How well do first-principles methods describe C2H6N10 (P-1)?

Volume. Calculations give 9.21 Å³/atom with r2SCAN+rVV10. Measurements give 9.70 Å³/atom (150 K, diffraction).